Simulation summary

* cesium dibromoiodate(I) (R-3m): r²SCAN+rVV10 computed VBM–CBM gap 2.06 eV
* lithium metaborate (P2_1/c): DFT-r2SCAN G 37 GPa, Young's modulus 92 GPa
* lithium magnesium fluoride (LiMgF3) (R-3c): r²SCAN0 volume 10.0 Å³/atom
* Fe2Rb5O3Br5 (R-3m): r²SCAN+rVV10 computed VBM–CBM gap 2.61 eV
* cobalt tin fluoride (CoSnF7) (Cmcm): DFT-r2SCAN volume 13.4 Å³/atom
* barium copper telluride (BaCu2Te2) (Pnma): DFT-HSE06 computed VBM–CBM gap 1.29 eV
* potassium silver sulfide (K2Ag4S3) (C2/m): DFT-PBE net spin moment 0.00 μB per atom
* Cu(HCO2)2 (P2_1/c): DFT-r2SCAN net spin moment 0.00 μB per atom
* Li4AgO3 (P-4m2): DFT-r2SCAN volume 9.7 Å³/atom
* alpha-zinc metaphosphate: DFT-r2SCAN volume 11.4 Å³/atom; vs measured: volume 11.31 Å³/atom (diffraction)
* cobalt hydride (Co5H3) (C2/m): DFT-r2SCAN largest local moment 1.69 Bohr magnetons, magnetization 1.53 T, abs((N_↑ − N_↓)/(N_↑ + N_↓)) at EF 64 %, energy of the lowest non-ferromagnetic order relative to the ferromagnetic state 92 meV per magnetic atom
* HfBiBaRbO6 (F-43m): DFT-r2SCAN E_f -2.45 eV/atom